First-principles data

DFT (PBEsol) predicts that rhombohedral double perovskite Ba₂BiSbO₆ (+2% equibiaxial strain in (0001)) has a total (electronic + ionic) dielectric constant of 35. DFT (PBEsol) gives monoclinic InGa₃As₃N (Pm, no. 6) (uniaxially strained by +2.4% along [001]) an energy difference ΔE with respect to the unstrained lattice of 4.205 meV per atom and a longitudinal stress in uniaxial tension (+) or compression (−) of 2.741 GPa. DFT (PBEsol) gives trigonal VHfWC₃ (P3̄m1, no. 164) an enthalpy of formation of -0.5 eV/atom. HSE06 hybrid DFT predicts that TlLiCa3O4 (Cm) has a theoretical lowest direct bandgap of 3.498 eV. r2SCAN meta-GGA gives monoclinic Na₂LiO₃ (Cm, no. 8) an average distance between Li and its 5 nearest neighbours of 2.072 angstrom and an average distance between Na and its 5 nearest neighbours of 2.357 angstrom. r2SCAN meta-GGA gives MgHgO2 (R-3m) an average electron effective mass of 0.45 m₀. HSE06 hybrid DFT gives tetragonal BaCa₂LaCu (P4/mmm, no. 123) (remark: doubtful: it includes the strain energy of another functional's geometry) an enthalpy of formation of 0.0 eV/atom. r2SCAN+SOC predicts that cubic YAg₂In (Fm3̄m, no. 225) has a V/N of 21 Å3/atom. As measured, YAg2In (Fm-3m) has a volume of 20.66 Å³/atom (diffraction). r2SCAN+D3(BJ) gives trigonal ordered PtS₀.₆SeTe₀.₄ (P3m1, no. 156) (remark: without LO-TO splitting) a maximum zone-center phonon frequency (no LO-TO splitting) of 312 1/cm. DFT (PBEsol) predicts that tetragonal ScAg₂Si₂ (I4/mmm, no. 139) (using the EuAg₂Si₂ cell parameters) has a nearest-neighbor distance averaged over all atoms of 2.581 angstrom and an average Sc-site bond length (16 nearest neighbors) of 3.278 angstrom. HSE12 gives cubic CaZnGe (F4̄3m, no. 216) (remark: without LO-TO splitting) a maximum zone-center phonon frequency (no LO-TO splitting) of 225 1/cm. HSE06 hybrid DFT predicts that hexagonal Ti₂Pb (P6₃/mmc, no. 194) has an enthalpy of formation of -0.1 eV/atom. HSE06 hybrid DFT predicts that hexagonal TiSiC₂ (P6₃mc, no. 186) (using the HfSiC₂ cell parameters) has a theoretical band gap Eg of 1.8 eV. DFT (PBEsol) gives hexagonal Ta₂NbB₆ (P6/mmm, no. 191) an incompressibility of 314 GPa. DFT-LDA gives cubic Zr₃SnO₈ (P4̄3m, no. 215) a V/N of 11 Å3/atom. DFT (PBEsol) predicts that monoclinic Ti₄CN₃ (P2/m, no. 10) has an electrical resistivity at 300 K of 25 micro-ohm cm.